Calculated properties

compound & symmetry & system & measured & theory & remark & result \\
\hline
AlHfN$_{3}$Ti$_{3}$ & P$\bar{6}$m2 & [11$\bar{2}$0] axis strained by +2%, remaining dimensions unchanged & - & PBE & - & DOS near E$_{F}$ (about ±0.4 eV) 0.298 states/eV per atom \\
Mg3ZnO4 & R-3m & at 6 GPa & - & PET-OMAD-S (machine-learned potential) & - & average volume per atom 9.2 Å³/atom \\
SSeW & P$\bar{3}$m1 & - & SSeW (Janus 2H-type monolayer, P3m1): highest zone-centre phonon = 420 cm⁻¹ (monolayer, 298 K, Raman) & PBE+D3(BJ) & without LO-TO splitting & maximum zone-center phonon frequency (no LO-TO splitting) 421 cm-1 \\
SnC & P63mc & +3% biaxial strain in the (0001) plane, other dimensions held & - & r2SCAN & doubtful & energy difference ΔE with respect to the unstrained lattice 29.40 meV/atom \\